First-principles data

Task: estimate the PBEsol result for BaZnCO$_3$F$_2$ [P6$_3$/m, No. 176] (ε$_{biax}$ = -3% in the (10$\bar{1}$0) plane).
Answer: E(ε) − E(0) 8.872 meV/atom and average in-plane stress (tensile positive) -3.677 GPa

Task: estimate the rev-vdW-DF2 result for SnBi$_4$Te$_7$ [P$\bar{3}$m1, No. 164] (ε$_{biax}$ = +3.6% in the (0001) plane).
Answer: unit-cell parameter a 4.598 Å, cell parameter along the c axis 23.14 Å, density 7.240 g/cc, mean nearest-neighbour (NN) spacing 3.160 Å, minimum first-shell distance around Sn 3.208 Å and maximum first-shell bond length around tin 3.208 Å
Measurements on unstrained SnBi4Te7 (trigonal, P-3m1) find a = 4.404 Å.

Q: What does PBEsol give for Au3Li [Pm-3m]?
A: The cell volume per atom is 16.1 Å³/atom.
In the lab, Au3Li (Pm-3m) shows a volume of 15.68 Å³/atom (diffraction).

Task: estimate the r2SCAN result for AgCu$_2$Ge [Pm, No. 6] (-4.5% uniaxial strain parallel to [010]) (remark: doubtful).
Answer: E(ε) − E(0) 6.549 meV/atom

Task: estimate the PBE result for Co$_3$NiSi$_4$ [R3, No. 146] (ε$_{biax}$ = -3% in the (0001) plane).
Answer: strain component in the direction normal to (0001) 2.572 %

Task: estimate the PBEsol result for 4H-SiC [P63mc] (-1.6% uniaxial strain along [0001]).
Answer: calculated electronic band gap 2.08 eV
Measurements on unstrained SiC (4H, P63mc) find a band gap of 3.26 eV (below 5 K).

Task: estimate the PET-MAD-S 1.6 (machine-learned potential) result for Sc$_4$AsN$_3$ [Cm, No. 8].
Answer: lowest zone-centre optic mode frequency (negative when imaginary) 100.3 1/cm

Task: estimate the LDA result for ordered Hf$_{0.125}$Ti$_{0.875}$Si [Cm, No. 8] (-2.4% uniaxial strain parallel to [010]).
Answer: density of states N(E) averaged over approximately E$_F$ ± 0.4 eV 0.390 states/eV per atom, E(ε) − E(0) 6.271 meV/atom and uniaxial stress (tension positive) -5.456 GPa

Task: estimate the PET-OMAD-S (machine-learned potential) result for Ga$_2$CS [P3m1, No. 156] (ε$_{biax}$ = +1% in the (0001) plane).
Answer: E(ε) − E(0) 2.493 meV/atom and average in-plane stress (tensile positive) 2.478 GPa

Task: estimate the SevenNet-0+D3(BJ) (machine-learned potential) result for wurtzite CdSe [P6$_3$mc, No. 186] (ε$_{biax}$ = -0.75% in the (0001) plane).
Answer: lowest zone-centre optic mode frequency (negative when imaginary) 31.50 1/cm

Q: What does r2SCAN give for Cu$_2$NF [P$\bar{4}$m2, No. 115] (at p = 5 GPa)?
A: The density of states N(E) averaged over approximately E$_F$ ± 0.2 eV is 0.305 states/eV per atom and the ⟨v$_F$⟩ is 3.680 10⁵ m/s.

Task: estimate the PBE result for Fe$_3$Co$_2$Mn [P4/mmm, No. 123] (same cell size and shape as Fe$_3$Co$_2$Pt) (remark: doubtful).
Answer: spin polarisation near the Fermi level -17.72 %

Q: What does PBEsol give for MgCoAu [Amm2, No. 38]?
A: The net spin moment is 0.49 μ_B/atom.

Task: estimate the PBE result for rock salt NbC (ε$_{biax}$ = -2.4% in the (001) plane).
Answer: calculated electronic band gap 0.00 eV
In the lab, unstrained NbC (Fm-3m) shows a band gap of 0 eV (a metal, no gap).

Q: What does LDA give for lead tin ruthenium oxide (Pb2SnRuO6) [P4/mmm]?
A: The density is 9.832 g/cc, the mean nearest-neighbour (NN) spacing is 2.122 Å, the unit-cell parameter a is 3.910 Å, the cell parameter along the c axis is 8.068 Å and the Ru-site bond length averaged over the 6 nearest neighbours is 1.963 Å.

Q: What does r2SCAN give for Cd$_4$FeGaO$_7$ [P6$_3$/mmc, No. 194]?
A: The largest local magnetic moment (spin contribution) is 4.150 μ_B.

Task: estimate the PBEsol result for Sr$_2$ZrTiO$_6$ [Pmm2, No. 25] (at p = 6 GPa).
Answer: cell volume per atom 12.7 Å³/atom

Q: What does SevenNet-0 (machine-learned potential) give for CrMoO$_6$ [P4mm, No. 99]?
A: The lowest zone-centre optic mode frequency (negative when imaginary) is -195.8 1/cm.

Task: estimate the rev-vdW-DF2 result for beta-Bi$_2$Pd.
Answer: density of states N(E) averaged over approximately E$_F$ ± 0.2 eV 0.413 states/eV per atom and ⟨v$_F$⟩ 8.590 10⁵ m/s

Task: estimate the rVV10 result for PbZnTe$_2$ [P3m1, No. 156].
Answer: cell volume per atom 37.5 Å³/atom

Task: estimate the PBEsol result for ordered Mg$_{0.5}$Zn$_{0.5}$O [Cm, No. 8] (ε$_{biax}$ = -2% in the (001) plane).
Answer: maximum first-shell bond length around oxygen 1.979 Å and strain component in the direction normal to (001) 2.079 %

Task: estimate the PBEsol result for BaSrTi2O6 [Imm2] (+1.2% uniaxial strain along [100]).
Answer: calculated electronic band gap 2.06 eV
Experiment gives Ba0.5Sr0.5TiO3 (alloy, Pm-3m) an optical gap of 3.05 eV (film, spin-coated at 5500 rpm on Si, annealed at 850 C, Tauc plot from reflectance).

Task: estimate the revPBE result for GaN [P$\bar{6}$m2, No. 187].
Answer: electronic density of states at the Fermi level N(E$_F$) 0.261 states/eV per atom and ⟨v$_F$⟩ 5.058 10⁵ m/s

Q: What does r2SCAN+SOC give for SnBiSbS$_4$ [R3m, No. 160] (same cell size and shape as SnBiSbSe$_4$)?
A: The density of states N(E) averaged over approximately E$_F$ ± 0.2 eV is 0.456 states/eV per atom.

Task: estimate the HSE06 result for Pb$_3$Ta$_2$O$_8$ [C2, No. 5].
Answer: calculated minimum direct energy gap 4.169 eV

Q: What does MACE-MPA-0 (machine-learned potential) give for Ta$_2$WN$_3$ [P3, No. 143] (remark: without LO-TO splitting)?
A: The highest Γ-point phonon frequency is 479 1/cm.

Task: estimate the r2SCAN result for A15 Ti$_3$Ir.
Answer: cell volume per atom 15.6 Å³/atom
Experiment gives it a volume of 15.64 Å³/atom (diffraction).

Q: What does LDA give for KFeF$_3$ [Pm$\bar{3}$m, No. 221] (remark: not the ground state)?
A: The largest local magnetic moment (spin contribution) is 3.655 μ_B.
In experiments on it, the ordered moment is 4.42 μB (for Fe).

Task: estimate the HSE06@PBE result for Zn$_3$S$_2$Se [I$\bar{4}$m2, No. 119].
Answer: calculated electronic band gap 2.93 eV

Task: estimate the PBEsol result for C$_5$Si$_7$ [Cm, No. 8].
Answer: C-site bond length averaged over the 4 nearest neighbours 1.817 Å

Task: estimate the PBEsol result for SrCa [P4/mmm] (remark: without LO-TO splitting).
Answer: highest Γ-point phonon frequency 143 1/cm

Q: What does PBE give for CoPt3Ge4 [Pm] (+1.6% biaxial strain in the (010) plane, other dimensions held)?
A: The density of states N(E) averaged over approximately E$_F$ ± 0.2 eV is 0.387 states/eV per atom, the E(ε) − E(0) is 7.606 meV/atom and the average in-plane stress (tensile positive) is 4.731 GPa.